Computed values

r²SCAN+rVV10 predicts that HfZrTiTe6 (#8) has a density of states within about 0.2 eV of the Fermi level of 0.300 states/eV per atom.

HSE06+D3 predicts that a sheet of AsSe2 (C2/m) (3 layers) has a mean distance to the nearest neighbour of 2.360 Å, a height between the outermost atoms of 13.95 Å and a mean spacing of the layers of 5.448 Å.

GGA-PBEsol gives RhAl3 (11-20) (#194) (8.5 Å film) a density of states within about 0.2 eV of the Fermi level of 0.333 states/eV per atom.

PBEsol+DMFT predicts that a Pb dopant on a Sb site in NiSnSb (#166) (1 in 8) has a largest lasting moment of a d shell in the paramagnet of 0.064 μB and a largest instantaneous moment of a d shell of 0.958 μB.

BEEF-vdW predicts that FeRhAl2 (110) (#123) (8.2 Å film) has a work function of 4.75 eV.

r²SCAN+D3(BJ)-ATM predicts that a neutral N interstitial in HfTa4Nb2C7 (C2/m) (28-atom cell) has a density of states within about 0.4 eV of the Fermi level of 0.275 states/eV per atom.

HISS predicts that ScTi2PtN (100) (#140) (5.7 Å film) has a work function of 3.01 eV.

GGA-PBEsol gives Pt3Te2 (#155) an elastic constant C33 of 191.5 GPa, an elastic constant C44 of 31.09 GPa, a Poisson's ratio (Hill average) of 0.361, a longitudinal speed of sound in a polycrystal of 3.597 km/s, a transverse speed of sound in a polycrystal of 1.676 km/s and an elastic Debye temperature of 204.3 K.

SOGGA predicts that LiCuAg2Cl4 (I-42m) has a volume of 21.9 Å³ per atom.

GGA-PBEsol gives a Pt dopant on a Cu site (site 2 of 4) in Pd2AuCu9 (#123) (1 in 36) a density of states within about 0.4 eV of the Fermi level of 0.338 states/eV per atom.

HSE predicts that a Hf dopant on a Nb site in β-Nb2C (#162) (1 in 18) has a substitution energy of 0.22 eV.

r²SCAN gives a Sn dopant on a Ge site in Y5Ge3C (#193) (16.7% Sn) a density of states within about 0.4 eV of the Fermi level of 0.445 states/eV per atom.

HSE predicts that Nb2WCN2 (11-20) (#187) (8.8 Å film) has a calculated band gap of 0.00 eV.

r²SCAN predicts that the (110) surface of Y3ScAl4 (P4/mmm) (7.4 Å film) has a surface energy of 1.25 J/m².

As measured, Zn0.75Mg0.25S (alloy, P63mc) has a band gap of 3.95 eV (film, 300 K, optical transmission). GGA-PBEsol gives a Cd dopant on a Zn site in MgZn3S4 (#215) (1 in 12) a calculated widest gap near the Fermi level of 2.206 eV and a calculated gap between filled and empty levels of 2.206 eV.

HSE12 gives FeSi4As2P2 (#1) (remark: doubtful: it includes the strain energy of another functional's geometry) an energy of mixing from FeSi4P4 and FeSi4As4 in the P1 structure of 15.50 meV/atom.

r²SCAN predicts that PdNiSn (10-10) (#189) (18.4 Å film) has a surface energy of 1.47 J/m².

HSE06+D3(BJ) gives a neutral Cl vacancy (2-fold site) in NbCl3Br (C2/m) (30-atom cell) a calculated widest gap near the Fermi level of 1.503 eV, a calculated gap between filled and empty levels of 0.000 eV, a net spin moment of the cell of 1 μB and a largest spin moment on one atom of 0.186 μB.

EAM (force field) gives Co3NiCu3 (#160) (remark: without LO-TO splitting) a top optical phonon of 304 cm⁻¹.

HSE predicts that the (100) surface of ZnGeO3 (Pnma) (5.1 Å film) has a mean distance to the nearest neighbour of 1.846 Å, a distance between the film's outermost nuclei of 4.462 Å and a shortest distance between two atoms of 1.775 Å.

PET-OMat-S+D3(BJ) (machine-learned potential) predicts that In5Ga3Se6S2 (#156) has a bulk modulus of 30 GPa.

r²SCAN+rVV10 predicts that Pb3GeSe4 (#6) has a volume of 29.9 Å³ per atom.

OFR2 predicts that TaNb3Ir8 (#1) (remark: doubtful: it includes the strain energy of another functional's geometry) has an energy of formation of -0.56 eV per atom.

r²SCAN50 gives Cs2Se2O5 (#1) a calculated widest gap near the Fermi level of 8.134 eV and a calculated gap between filled and empty levels of 8.134 eV.

HSE gives a (110)-oriented film of TiCoNiCu (about 8 Å thick, with Mo for the outermost Cu) a work function of 4.35 eV.

HISS gives Mg3Rh2PdIn3 (#189) a density of states within about 0.4 eV of the Fermi level of 0.329 states/eV per atom.

GGA-PBEsol predicts that GaAl3As2SbP (#6) (remark: doubtful) has a mean electronic relative permittivity of 11.11 and a long-wavelength refractive index (mean over directions) of 3.332.

GGA-PBEsol predicts that a Mn dopant on a Fe site (site 2 of 2) in LiFeO3 (#1) (1 in 6) (remark: not the ground state) has a substitution energy of -1.16 eV.

SevenNet-0+D3(BJ) (machine-learned potential) predicts that the (010) surface of Li2S (Pnma) (7.5 Å film) has a surface energy of 0.83 J/m².

r²SCAN gives neutral antisite Zr on the Co sublattice in Hf2Zr2Co2In5 (#10) (33-atom cell) a mean outward shift of the defect site's first shell of neighbours of 0.133 Å and a largest shift of a host atom of 0.197 Å.

LDA+SOC gives the (110) surface of MgSc2Mn (P4/mmm) (4.5 Å film) a net moment of 0.50 μB per atom.

PET-OMat-S (machine-learned potential) predicts that MgY2Ag (P4/mmm) has a shear modulus (Hill average) of 24.65 GPa, a Young's modulus (Hill average) of 63.42 GPa, an elastic constant C11 of 77.45 GPa, an elastic constant C12 of 41.33 GPa, an elastic constant C13 of 38.89 GPa and an elastic constant C33 of 58.09 GPa.